{"compound": "Ruddlesden-Popper F7K3Mn2", "method": "r2SCAN+rVV10", "average volume per atom [Å^3/atom]": 15.4}
{"compound": "CsLu2NaTe4", "space_group": "R-3m", "method": "r2SCAN+rVV10", "average volume per atom [Å^3/atom]": 33.6}
{"compound": "Mo7N18Na5Si4", "space_group": "P3m1", "method": "r2SCAN", "average volume per atom [Å^3/atom]": 10.7}
{"compound": "InGa3O6", "space_group": "P-1", "method": "HSE06", "average volume per atom [Å^3/atom]": 11.4}
{"compound": "Hf4Hg3N2Pb", "space_group": "P-3m1", "method": "r2SCAN", "average volume per atom [Å^3/atom]": 18.1}
{"compound": "InMoO2", "space_group": "P21/m", "method": "r2SCAN+rVV10", "average volume per atom [Å^3/atom]": 13.4}
{"compound": "Ag23Hg(AsO4)7(SO4)", "space_group": "C2", "method": "r2SCAN", "average volume per atom [Å^3/atom]": 14.7}
{"compound": "Ag2Cs2STe", "space_group": "Pmma", "method": "HSE06+D3", "average volume per atom [Å^3/atom]": 29.4}
{"compound": "C3GaHf2Ta2", "space_group": "P63/mmc", "method": "r2SCAN", "average volume per atom [Å^3/atom]": 13.4}
{"compound": "CsYTe4", "space_group": "P4/mcc", "method": "r2SCAN+rVV10", "average volume per atom [Å^3/atom]": 35.6}
{"compound": "CsGa4Sb2Sc2Si10Zr14", "space_group": "Cmmm", "method": "r2SCAN", "average volume per atom [Å^3/atom]": 19.8}
{"compound": "Mg16Sb8N23H", "space_group": "P1", "method": "r2SCANh", "average volume per atom [Å^3/atom]": 13.4}
{"compound": "Al2O7V2", "space_group": "C2/c", "method": "HSE06", "average volume per atom [Å^3/atom]": 11.4}
{"compound": "Ag23AuF48KNi7", "space_group": "P-1", "method": "r2SCAN+U", "average volume per atom [Å^3/atom]": 13.7}
{"compound": "CaMg9Si10As20", "space_group": "P21", "method": "r2SCAN", "average volume per atom [Å^3/atom]": 23.8}
{"compound": "Sc4Ge3Se", "space_group": "Cmcm", "method": "r2SCAN", "average volume per atom [Å^3/atom]": 19.4}
{"compound": "Se16TcThTi2Zr4", "space_group": "C2/m", "method": "r2SCAN+rVV10", "average volume per atom [Å^3/atom]": 25.4}
{"compound": "BaCrO3", "space_group": "Pnma", "method": "r2SCAN", "average volume per atom [Å^3/atom]": 16.3}
{"compound": "CoGePr", "space_group": "P4/nmm", "method": "r2SCAN", "average volume per atom [Å^3/atom]": 20.5, "experimental value": "volume 19.67 Å³/atom (diffraction)"}
{"compound": "Cu22MgSr6", "space_group": "Fm-3m", "method": "r2SCAN", "average volume per atom [Å^3/atom]": 17.4}
{"compound": "ordered Hf0.5Ti0.5N", "space_group": "P63/mmc", "method": "r2SCAN", "average volume per atom [Å^3/atom]": 10.6}
{"compound": "Co2H3O7Tc", "space_group": "P-3", "method": "r2SCAN+U+rVV10", "average volume per atom [Å^3/atom]": 12.0}
{"compound": "NbPdTe5", "space_group": "Pnma", "method": "r2SCAN+rVV10", "average volume per atom [Å^3/atom]": 27.6}
{"compound": "B2O6S", "space_group": "I-42m", "method": "r2SCAN+rVV10", "average volume per atom [Å^3/atom]": 12.0}
{"compound": "Nb2Ru", "space_group": "P-3m1", "method": "r2SCAN", "average volume per atom [Å^3/atom]": 16.4}
{"compound": "CCa3O", "space_group": "Pnma", "method": "r2SCAN+rVV10", "average volume per atom [Å^3/atom]": 17.5}
{"compound": "VSiO(PO4)2", "space_group": "P-1", "method": "r2SCAN", "average volume per atom [Å^3/atom]": 13.9, "experimental value": "VSiO(PO4)2 (P4/ncc): volume 12.02 Å³/atom (diffraction)"}
{"compound": "As7In8RbTe2", "space_group": "P-4m2", "method": "r2SCAN", "average volume per atom [Å^3/atom]": 30.6}
{"compound": "TeZr", "space_group": "R-3m", "method": "r2SCAN", "average volume per atom [Å^3/atom]": 24.8, "experimental value": "TeZr (P-6m2): volume 23.68 Å³/atom (diffraction)"}
{"compound": "LaNi4Si", "space_group": "Cmmm", "method": "r2SCAN", "average volume per atom [Å^3/atom]": 14.1}
{"compound": "ScOs3Be2Al6", "space_group": "P6/mmm", "method": "r2SCAN", "average volume per atom [Å^3/atom]": 14.1}
{"compound": "Fe5Nb4Si3", "space_group": "R-3m", "method": "r2SCAN", "average volume per atom [Å^3/atom]": 13.4}